Simulation summary

At the r²SCAN level, Dy7Ir2Te2 (space group Imm2) (remark: 4f moments left out) shows a net magnetic moment μ of 0.00 μB/atom.
According to r²SCAN, tetragonal AlGaNa$_2$Si$_2$O$_8$ (space group P-4) has a low-frequency dielectric constant of 5.4.
At the r²SCAN level, trigonal KRbTeO$_3$ (space group P-3) shows a net magnetic moment μ of 0.00 μB/atom.
In experiments on CdSc2S4 (Fd-3m), the band gap is 2.3 eV (spinel). At the HSE06 level, CdSc2S4 (space group Fd-3m) shows a calculated electronic band gap of 1.97 eV.
At the r2SCAN+rVV10 level, orthorhombic sodium indium hydride (Na$_4$In$_2$H) (space group Pmmn) shows a calculated electronic band gap of 0.00 eV.
According to PBE, HfNbCN (space group P4/mmm) has a density of 10.69 g/cm³, an E$_{compound}$ − E$_{competing}$ phases of 33 meV per atom, a cohesive energy per atom of 7.72 eV atom⁻¹ and a DOS at E$_F$ of 0.37 per eV per atom.
When BN (hexagonal, AA' stacking, P63/mmc) is measured, the highest zone-centre phonon is 1367 cm⁻¹ (infrared spectroscopy). According to r2SCAN+D4, orthorhombic BN (space group Immm) (remark: without LO-TO splitting) has a highest optical phonon frequency at Γ of 1526 cm^-1.
According to PBEsol with the coupling to phonons, AgTe2 (space group Pa-3) has a Sommerfeld coefficient of 8.87 mJ/(mol K²).